## InGaAl2O6 (space group C2/m, No. 12)
G0W0@r2SCAN results
computed Eg (G0W0): 5.19 eV

## B2 TiZn (space group Pm-3m), (100) surface
DFT-r2SCAN results
specific surface energy: 2.20 J m-2

## YCuSn(10-12) surface (space group P63mc, No. 186)
DFT-r2SCAN results
remark: on the Cu side of (10−12), C next to Y, H to Cu and Y
dissociation barrier of adsorbed CH4 (r2SCAN): 0.92 eV
r2SCAN E_act for surface dissociation of CH4 (gas-phase initial state): 0.677 eV
r2SCAN transition-state energy for CH4 dissociation: 0.68 eV

## Ag2HgSiSe4 (space group I-4, No. 82)
r2SCAN+rVV10 results
elongation of the equilibrium crystal shape: 1.19
Wulff shape flatness: 1
surface area fraction of the dominant form on the equilibrium crystal shape: 70 %
average surface energy γ_avg of the Wulff particle: 0.39 J m-2
5 nm particle formation energy: -0.216 eV per atom
degree of sphericity of the equilibrium crystal habit: 0.92

## α-Pb3V2O8 (space group C2)
DFT-r2SCAN results
shear modulus of elasticity: 22 GPa
tensile modulus: 56 GPa

## Sc4SbTe3 (space group P63/mmc, No. 194)
r2SCAN+rVV10 results
bulk modulus B0: 71 GPa

## Bi3ScS6 (space group R-3, No. 148), Mo_Sc
the study of a defect in HSE06 (in r2SCAN+rVV10's lattice) results
depth of the defect donor level from the conduction band edge (HSE06 hybrid functional): 1.50 eV
depth of the deepest CTL from the closest band edge (HSE06 hybrid functional): 0.89 eV

## BaSi2O5 (space group Cmce, No. 64)
HSE06 with spin-orbit coupling where it matters, at 300 K results
electron density-of-states effective mass (HSE06): 0.45 m₀

## BaZn(SeO3)2 (space group P21/c, No. 14)
r2SCAN+rVV10 results
magnetic moment: 0.00 μB per atom

## PrZn8Ti7F48 (space group R-3, No. 148)
DFT-r2SCAN results
remark: 4f moments left out; the magnetic order is undecided
largest local moment: 0.06 Bohr magnetons
magnetisation μ0M: 0.01 T
abs(P(EF)): 99 %

## Yb2Sn2O7 (space group Fd-3m, No. 227)
DFT-r2SCAN results
bulk modulus B0: 186 GPa
measured: bulk modulus 192.2 GPa (powder, ultrasonic resonance)

## CuCd2InS4 (space group I-4)
DFT-r2SCAN results
average volume per atom: 23.2 Å^3/atom

## Ta4Ge4P (space group P1, No. 1), non-spin-polarized
DFT-r2SCAN results
D_calc: 11.67 g/cm^3
cohesive energy: 5.72 eV per atom
electronic density of states at the Fermi level N(EF): 0.45 per eV per atom

## YPd4Si2(102) surface (space group Pnma, No. 62)
DFT-r2SCAN results
work function φ: 3.70 eV

## stannite-type Cu2CdSiTe4
r2SCAN+rVV10 results
static dielectric constant for point-charge screening: 12.5

## W2CuAl5 (space group P4/mmm, No. 123)
DFT-r2SCAN results
magnetic moment: 0.00 μB per atom

## RbCr3O8 (space group C2/m, No. 12)
DFT-HSE06 results
computed smallest direct band-gap energy Eg,dir: 3.15 eV
computed Eg (with SOC): 3.08 eV

## CuSbS(101) surface (space group Pnma, No. 62)
r2SCAN+rVV10 results
specific surface energy: 0.54 J m-2

## fluorite-type GdH2, H_i
DFT-r2SCAN results
binding energy for single-H insertion: 0.39 eV
ΔV on adding one H atom: 1.8 Å³
total magnetic moment of the cell with one extra H atom relative to the pristine cell: 0.00 Bohr magnetons

## Si2BP (space group I-42d, No. 122)
a learned potential, harmonic, on a structure that the potential relaxed and DFT didn't results
MLIP-predicted lowest ω_opt(Γ) (< 0 if imaginary): 211 cm^-1
highest zone-centre mode wavenumber from an ML force field neglecting LO/TO splitting: 784 cm^-1
MLIP-predicted frequency of the softest cell-doubling mode (negative for an unstable mode): 160 cm^-1
wavenumber of the largest imaginary mode from a machine-learned force field (written as negative, 0 if absent): 0 cm^-1
highest phonon frequency from a machine-learned interatomic potential: 809 cm^-1
MLIP-predicted mean phonon wavenumber: 435 cm^-1

## TlPt2S3 (space group P-3m1, No. 164)
DFT-HSE06 results
computed smallest direct band-gap energy Eg,dir: 1.35 eV

## ThPt2Al(10-12) surface (space group P63/mmc, No. 194)
DFT-r2SCAN results
specific surface energy: 1.44 J m-2

## LaNiSn2 (space group Cmcm), (010) surface
DFT-r2SCAN results
non-dissociative H2 adsorption energy with the r2SCAN functional: -0.17 eV

## alpha-CoSO4
DFT-r2SCAN results
average volume per atom: 11.1 Å^3/atom
measured: CoSO4 (Pnma): volume 11.45 Å³/atom (diffraction)

## Tb5ZnS4 (space group I4/m, No. 87)
DFT-r2SCAN results
shear modulus of elasticity: 53 GPa
tensile modulus: 133 GPa

## FeCo5 (space group P4/mmm, No. 123)
DFT-r2SCAN results
computed energy band gap: 0.00 eV

## Ba3Ru2O7 (space group I4/mmm)
DFT-r2SCAN results
elongation of the equilibrium crystal shape: 1
Wulff shape flatness: 1.99
surface area fraction of the dominant form on the equilibrium crystal shape: 51 %
average surface energy γ_avg of the Wulff particle: 0.71 J m-2
5 nm particle formation energy: -2.099 eV per atom
degree of sphericity of the equilibrium crystal habit: 0.81

## ScSn3 (space group Pm-3m, No. 221), non-spin-polarized
r2SCAN+rVV10 results
bulk modulus B0: 68 GPa

## Sc9Ge3N5 (space group P-62m, No. 189)
DFT-r2SCAN results
magnetic moment: 0.00 μB per atom

## YFe2Ge2 (space group I4/mmm, No. 139)
DFT-r2SCAN results
shear modulus of elasticity: 58 GPa
tensile modulus: 149 GPa

## ScOsP (space group P-62m)
DFT-r2SCAN results
bulk modulus B0: 208 GPa

## LaPSe4 (space group P21/m, No. 11)
G0W0@r2SCAN (with r2SCAN's spin-orbit coupling added) results
computed lowest direct G₀W₀ quasiparticle gap including SOC: 2.41 eV
lowest direct bandgap relative to the fundamental bandgap (one-shot GW with spin-orbit interaction): 0.12 eV